r²SCAN+U run on Fe2IrMnO6 [P-1, No. 2] finished: ΔEf = -1.5 eV per atom
LAK run on Cs2RbK6P3 [P-3m1] finished: total magnetic moment per atom = 0.0 μ_B/atom
r²SCAN+rVV10 run on GeSbSe [P-3m1, No. 164] finished: ΔEf = -0.1 eV per atom
r²SCAN run on Mn4SbTi3 [Im-3m, No. 229] finished: bulk modulus = 47 GPa
r²SCAN+DMFT at 600 K with a fixed double counting, paramagnetic run on Pd6SnV [P4/mmm, No. 123], double counting: fixed, bands: r2scan, kelvin: 600 finished: Eg (DMFT, paramagnetic) = 0.0 eV, maximum persistent local magnetic moment along one axis in the paramagnetic state (DMFT) = 1.55 μ_B, largest DMFT instantaneous local moment m_inst along the spin quantisation axis = 2.32 μ_B
r²SCAN run on Nb2O9V4 [Cc, No. 9] finished: energy gain ΔE of the lowest spin order identified, collinear or noncollinear, vs. the candidate's own order = 12.0 meV per magnetic atom, stabilisation energy of non-collinear magnetic order at fixed crystal structure = 6.1 meV per magnetic atom, relative spin angle θ for the closest neighbors that are not collinear = 167 degrees, stabilisation energy of non-collinear magnetic order with respect to the lowest-energy collinear order = 12.0 meV per magnetic atom, E(lowest coplanar or collinear) − E(noncoplanar) = 0.0 meV per magnetic atom, energy of the FM state above the lowest magnetic order (collinear or noncollinear) = 246 meV per magnetic atom
r²SCAN run on C3Ta2W [P-3m1, No. 164] finished: calculated Eg = 0.0 eV
HSEsol run on Ba2Sb2Te5 [P2_12_12_1, No. 19] finished: atomic volume = 35 A^3/atom
r²SCAN run on B2Co5Nb3 [P4/mbm, No. 127] finished: ρ = 8.54 g/cm³, energy above the convex hull of competing phases = 56 meV/atom, cohesive energy = 5.84 eV per atom, DOS at the Fermi level = 0.57 per eV per atom
PET-OMat, harmonic, on a structure that the potential relaxed and DFT didn't run on B2GaSc2 [Pmmm, No. 47] finished: frequency of the softest zone-centre optic mode with a machine-learning interatomic potential (negative when imaginary) = 15 cm-1, highest zone-centre mode wavenumber from an ML force field neglecting LO/TO splitting = 773 cm-1, lowest cell-doubling zone-boundary phonon frequency (MLIP, imaginary modes shown as negative) = -16 cm-1, imaginary soft-mode frequency from an ML potential (most negative value, 0 if none) = -16 cm-1, maximum phonon frequency (machine-learning potential) = 782 cm-1
r²SCAN run on Li3Mn4CuP4 [Pccm] finished: atomic volume = 16 A^3/atom
r²SCAN+rVV10 run on O7RuV2 [I-42d, No. 122] finished: ΔEf = -2.0 eV per atom
r²SCAN run on Ba2HfOS3 [Pnma] finished: atomic volume = 29 A^3/atom
r²SCAN run on Mo3W [Fm-3m, No. 225] finished: ΔEf = 0.0 eV per atom
r²SCAN run on AcFe2Ge2 [C2/m, No. 12] finished: bulk modulus = 82 GPa
r²SCAN+U run on IrMnO6Ti [Pmn2_1, No. 31] finished: total magnetic moment per atom = 0.2 μ_B/atom
GGA-PBEsol run on MgN2Si [R-3m, No. 166] finished: calculated Eg (direct) = 5.15 eV; vs measured: MgN2Si (Pna21): smallest direct gap 6.35 eV (film, optical transmittance)
r²SCAN+U run on GeLi2Mn2O5 [Cmc2_1, No. 36] finished: elastic shear modulus = 32 GPa, elastic modulus = 84 GPa
r²SCAN+rVV10 run on Ge3MoSe6 [P1, No. 1] finished: calculated Eg (direct) = 0.71 eV
r²SCANh run on Y3ThH6 [R-3m] (remark: the crystal is unstable) finished: energy required to liberate one H2 molecule = 2.33 eV per molecule
r²SCAN+rVV10 run on Cl2FGa [P-1, No. 2] finished: atomic volume = 21 A^3/atom
r²SCAN run on Co3Pd12ScTi4 [R3m, No. 160] finished: bulk modulus = 183 GPa
r²SCAN run on AgAl2Ga [R-3m, No. 166], (10-17) surface finished: surface formation energy = 0.7 J/m^2
r²SCAN run on AgF3Ge [Pbca, No. 61] finished: ρ = 4.63 g/cm³, energy above the convex hull of competing phases = 30 meV/atom, cohesive energy = 3.80 eV per atom